- NiAs-type IrSb, under uniaxial strain of +3.6% in the [11̄00] direction: vdW-DF3-opt2 DOS within ~0.2 eV of E_F 0.519 states/eV per atom, average electron speed at the Fermi level 7.018 10⁵ m/s, ΔE vs. the undeformed cell 8.922 meV/atom, uniaxial stress (tension positive) 4.383 GPa
- Zr₂Si₂TeSe (space group P4mm): sX-LDA DOS within ~0.2 eV of E_F 0.072 states/eV per atom
- HfZr₂Al (space group P4/mmm): vdW-DF-cx DOS within ~0.2 eV of E_F 0.749 states/eV per atom
- iron monoaluminide (FeAl) (space group Cmcm): LDA DOS within ~0.2 eV of E_F 0.747 states/eV per atom, average electron speed at the Fermi level 2.509 10⁵ m/s, spin polarization near E_F -36.26 %, largest local spin magnetic moment μ_spin 1.344 μB [experiment: FeAl (Pm-3m): ordered moment 0 μB (for Fe)]
- Zr2MoAg (space group P4/mmm): WC DOS within ~0.2 eV of E_F 0.875 states/eV per atom, average electron speed at the Fermi level 3.715 10⁵ m/s
- TaNb3C2Sb2 (space group P3m1): LDA DOS within ~0.2 eV of E_F 0.534 states/eV per atom
- MgNiP (space group I4/mmm): MVS DOS within ~0.2 eV of E_F 0.223 states/eV per atom
- Ag (space group Fm-3m), +1.5% biaxial strain in the (111) plane: LAK DOS within ~0.2 eV of E_F 0.276 states/eV per atom, average electron speed at the Fermi level 14.43 10⁵ m/s, polarization-averaged intraband plasma energy 8.903 eV, basal-plane Drude plasma energy ħω_p 8.877 eV, free-carrier plasma energy in the c direction 8.955 eV, orientation-averaged ρλ product 9.199 10⁻¹⁶ Ω m² [experiment: unstrained Ag (Fm-3m): plasma energy 9.17 eV (Drude fit to measured dielectric function), plasma energy 9.2 eV (optical constants), plasma energy 9.1 eV (Drude model parameter)]
- Rh₂CdHg₃ (space group Cmmm): SOGGA11 DOS within ~0.2 eV of E_F 0.401 states/eV per atom
- diindium sulfide (In₂S) (space group Cmcm): SCAN+rVV10 DOS within ~0.2 eV of E_F 0.199 states/eV per atom
- Pt₇Ni₂ (space group P3̄1m): HSE12s DOS within ~0.2 eV of E_F 0.448 states/eV per atom, spin polarization near E_F -23.39 %, largest local spin magnetic moment μ_spin 1.642 μB
- ZrWAg (space group P4/nmm): SG4 DOS within ~0.2 eV of E_F 0.588 states/eV per atom
- LaCo₂PbSi (space group I4mm): HSE06 DOS within ~0.2 eV of E_F 0.313 states/eV per atom
- ZnPd2Cu (space group Fm-3m), -0.8% biaxial strain in the (110) plane: r2SCAN+SOC DOS within ~0.2 eV of E_F 0.163 states/eV per atom, average electron speed at the Fermi level 10.12 10⁵ m/s, ΔE vs. the undeformed cell 1.624 meV/atom, avg. in-plane stress (+ = tension) -2.438 GPa
- MoPd5 (space group P-62m): r2SCAN+SOC DOS within ~0.2 eV of E_F 0.928 states/eV per atom
- MgLu₂RhO₆ (space group R3̄): PBEsol+U DOS within ~0.2 eV of E_F 0.547 states/eV per atom, spin polarization near E_F -49.12 %, largest local spin magnetic moment μ_spin 0.490 μB